Q: What does MACE-MPA-0 (machine-learned potential) give for InPdSb in P4/nmm, No. 129 (remark: without LO-TO splitting)?
A: The highest zone-center phonon is 131 cm⁻¹.

Q: What does DFT-PBEsol give for Co₃PtSi₄ in R3, No. 146 (remark: without LO-TO splitting)?
A: The highest zone-center phonon is 406 cm⁻¹.

Q: What does DFT-r2SCAN give for Ti₄Ag in I4/mmm, No. 139 (on the lattice of AgAl4) (remark: without LO-TO splitting)?
A: The highest zone-center phonon is 276 cm⁻¹.

Experiment gives CuCa2O3 (Immm) a highest zone-centre phonon of 670 cm⁻¹ (powder, FTIR transmission).
Task: estimate the PET-OMAD-S (machine-learned potential) result for CuCa₂O₃ in Immm, No. 71 (remark: without LO-TO splitting).
Answer: highest zone-center phonon 650 cm⁻¹